Simulation summary

Compound & Symmetry & Case & experiment & Method & Remark & Result \\
\hline
orthorhombic CuCoO$_{4}$ & No. 38 & - & - & rev-vdW-DF2 & - & density of states within about 0.2 eV of the Fermi level 0.732 states/eV per atom \\
gamma-CuTi & - & pressure: 12 GPa & CuTi (P4/nmm) at ambient pressure: melting point = 1244 K (differential scanning calorimetry) & GGA-PBEsol & - & density of states within about 0.2 eV of the Fermi level 0.557 states/eV per atom; mean Fermi velocity 4.047 10⁵ m/s; melting point 1393 K \\
Fe$_{2}$AsI & - & ultrathin sheet, uniaxial ΔL/L$_{0}$ = +0.5% along the in-plane direction orthogonal to a shortest lattice vector & - & rVV10 & - & density of states within about 0.2 eV of the Fermi level 0.669 states/eV per atom; spin polarisation near the Fermi level 3.41 %; largest spin moment on one atom 2.433 μB \\
TiFeO3 & R3c & - & TiFeO3 (R-3): ordered moment = 4 μB (for Fe, approximate, neutron diffraction) & GGA-PBEsol & - & density of states within about 0.2 eV of the Fermi level 0.423 states/eV per atom; spin polarisation near the Fermi level -99.91 %; largest spin moment on one atom 3.595 μB \\
Li2PdAu & Fm-3m & - & - & DFT-LDA & - & density of states within about 0.2 eV of the Fermi level 0.217 states/eV per atom; mean Fermi velocity 10.81 10⁵ m/s; shear modulus (Hill average) 26.16 GPa; Young's modulus (Hill average) 71.77 GPa; elastic constant C11 102.9 GPa; elastic constant C12 88.68 GPa \\
Al & Fm-3m & started as fcc & - & PW91 & - & density of states within about 0.2 eV of the Fermi level 0.411 states/eV per atom; mean Fermi velocity 14.36 10⁵ m/s \\
B1 tantalum carbide & - & +1% uniaxial deformation along [111] & - & rev-vdW-DF2 & - & density of states within about 0.2 eV of the Fermi level 0.322 states/eV per atom; mean Fermi velocity 9.373 10⁵ m/s; energy relative to the unstrained cell 1.378 meV/atom; uniaxial stress, positive in tension 4.126 GPa \\
InGa & Pm-3m & - & - & WC & - & density of states within about 0.2 eV of the Fermi level 0.407 states/eV per atom \\
monoclinic Sn$_{2}$ZnNa$_{6}$ & No. 12 & - & - & optB88-vdW & - & density of states within about 0.2 eV of the Fermi level 0.096 states/eV per atom \\
trigonal Sn$_{2}$K$_{2}$CS & No. 156 & - & - & GGA-PBEsol & - & density of states within about 0.2 eV of the Fermi level 0.758 states/eV per atom \\
tetragonal CaBa$_{3}$P$_{2}$O & No. 123 & - & - & GGA-PBEsol & - & density of states within about 0.2 eV of the Fermi level 0.211 states/eV per atom \\
YC6 & Pm-3m & on the lattice of YB6 & - & rSCAN & - & density of states within about 0.2 eV of the Fermi level 0.302 states/eV per atom \\
rhombohedral Sb & R-3m & +2% biaxial strain in the (0001) plane & - & DFT-LDA & doubtful & density of states within about 0.2 eV of the Fermi level 0.062 states/eV per atom \\
cubic tellurium (Te) & No. 221 & uniaxial ε_[110] = -3%, ε$_{⊥}$ = 0 & - & rSCAN & - & density of states within about 0.2 eV of the Fermi level 0.536 states/eV per atom; mean Fermi velocity 15.89 10⁵ m/s; uniaxial stress, positive in tension -2.221 GPa \\
monoclinic NiPt$_{3}$Ge$_{2}$Si$_{2}$ & No. 6 & biaxial ε$_{∥}$ = +1.5%, (001) plane & - & GGA-PBEsol & - & density of states within about 0.2 eV of the Fermi level 0.261 states/eV per atom; energy relative to the unstrained cell 4.816 meV/atom; mean in-plane stress, positive in tension 3.608 GPa \\
Ni4N & P-43m & -1% biaxial strain in the (001) plane & - & GGA-PBE & - & density of states within about 0.2 eV of the Fermi level 0.926 states/eV per atom; energy relative to the unstrained cell 0.193 meV/atom; mean in-plane stress, positive in tension -0.291 GPa \\
orthorhombic TiKOTe & No. 25 & biaxial ε$_{∥}$ = +2%, (010) plane & - & GGA-PBEsol & - & density of states within about 0.2 eV of the Fermi level 0.578 states/eV per atom; mean Fermi velocity 1.734 10⁵ m/s; spin polarisation near the Fermi level 85.07 %; largest spin moment on one atom 0.767 μB \\
Nb2Ru4CuAl3 & Amm2 & - & - & DFT-LDA & - & density of states within about 0.2 eV of the Fermi level 0.523 states/eV per atom \\
HfVS4 & P-3m1 & -3.6% biaxial strain in the (0001) plane, other dimensions held & - & rev-vdW-DF2 & doubtful & density of states within about 0.2 eV of the Fermi level 0.327 states/eV per atom; largest spin moment on one atom 0.829 μB; energy relative to the unstrained cell 28.40 meV/atom \\
hexagonal Cu$_{3}$PAs & No. 187 & - & - & PW91 & - & density of states within about 0.2 eV of the Fermi level 0.749 states/eV per atom \\
monoclinic PtCo$_{3}$Te$_{4}$ & No. 10 & - & - & DFT-LDA & - & density of states within about 0.2 eV of the Fermi level 0.915 states/eV per atom; largest spin moment on one atom 0.000 μB \\
monoclinic ordered W$_{0.75}$Mo$_{0.25}$ & No. 10 & -0.75% uniaxial deformation along [100] & - & DFT-LDA & - & density of states within about 0.2 eV of the Fermi level 0.498 states/eV per atom; uniaxial stress, positive in tension -2.800 GPa \\
alpha-Ti & P63/mmc & - & - & GGA-PBE & - & density of states within about 0.2 eV of the Fermi level 1.092 states/eV per atom; mean Fermi velocity 2.714 10⁵ m/s \\
A15 V$_{3}$Ge & - & - & - & DFT-LDA & - & density of states within about 0.2 eV of the Fermi level 1.563 states/eV per atom \\